C14 TaMn2; OFR2; unit-cell parameter a 4.774 Å; lattice constant c 7.873 Å; vs expt.: a = 4.852, c = 7.911 Å (MgZn2 type (C14))
honeycomb Na2IrO3; BLYP; cell volume per atom 12.1 Å^3/atom
MgFe2O4 [Imma]; r2SCAN+D4 (remark: without LO-TO splitting); highest phonon wavenumber at q = 0 (without LO–TO splitting) 685 1/cm
B2 ScAg [Pm-3m]; optB88-vdW; unit-cell parameter a 3.416 Å; vs expt.: a = 3.412 Å (diffraction)
Ir; AM05; polycrystalline shear modulus G 250 GPa; E (polycrystalline average) 618 GPa; Poisson's ratio (polycrystalline average) 0.239; elastic constant C11 658 GPa; elastic constant C12 264 GPa; elastic constant C13 264 GPa; vs expt.: shear modulus = 220.6 GPa, Young's modulus = 530 GPa, Poisson's ratio = 0.26 (fcc, 293 K), C11 = 580 GPa (single crystal, 300 K), C12 = 242 GPa (single crystal, 300 K)
A15 V3Si [Pm-3n]; vdW-DF3-opt2; polycrystalline shear modulus G 46.1 GPa; E (polycrystalline average) 129 GPa; Poisson's ratio (polycrystalline average) 0.395; elastic constant C11 239 GPa; elastic constant C12 187 GPa; elastic constant C13 187 GPa; vs expt.: Young's modulus = 213 GPa (ultrasonic), Poisson's ratio = 0.298, C11 = 233.6 GPa (A15, single crystal, 77 K), C12 = 151 GPa (A15, single crystal, 77 K)
calcite CaCO3 [R-3c]; optB88-vdW; polycrystalline shear modulus G 33.5 GPa; E (polycrystalline average) 88.5 GPa; Poisson's ratio (polycrystalline average) 0.321; elastic constant C11 160 GPa; elastic constant C12 64.8 GPa; elastic constant C13 60.4 GPa; vs expt.: shear modulus = 32 GPa (295 K, Voigt-Reuss-Hill average of measured elastic constants), Young's modulus = 88.3 GPa (polycrystal, compacted powder, extrapolated to zero porosity, four-point beam bending), Poisson's ratio = 0.316 (calcite, 298 K, Hill average of single-crystal stiffnesses, ultrasonic pulse), C11 = 137 GPa (calcite, single crystal), C12 = 57.1 GPa (calcite, single crystal, 298 K), C13 = 51.1 GPa (calcite)
delafossite CoPdO2 [R-3m]; DFT-LDA; elastic constant C33 631 GPa; elastic constant C44 66.3 GPa; elastic constant C66 106 GPa
GdPdBi [F-43m]; rev-vdW-DF2; polycrystalline shear modulus G 36.5 GPa; E (polycrystalline average) 95.1 GPa; Poisson's ratio (polycrystalline average) 0.303; elastic constant C11 129 GPa; elastic constant C12 55.7 GPa; elastic constant C13 55.7 GPa; vs expt.: Young's modulus = 102 GPa (half-Heusler, polycrystal, PEM)
cubic BaTiO3 [Pm-3m]; vdW-DF3-opt2; unit-cell parameter a 3.990 Å; vs expt.: a = 3.98 Å (E2_1 (perovskite type), listed as cubic, diffraction)
perovskite CaSnO3; DFT (PBEsol); unit-cell parameter a 5.687 Å; length of lattice vector b 7.890 Å; lattice constant c 5.506 Å; vs expt.: a = 3.93 Å (perovskite, cubic perovskite cell, on the paper's own axes)
magnetoplumbite-type BaFe12O19; DFT-LDA; spin moment at the Fe site 2.88 Bohr magnetons; spin moment at the O site 0.07 Bohr magnetons; vs expt.: ordered moment = 4.27 μB (single crystal, for Fe, 4 K, single-crystal neutron diffraction)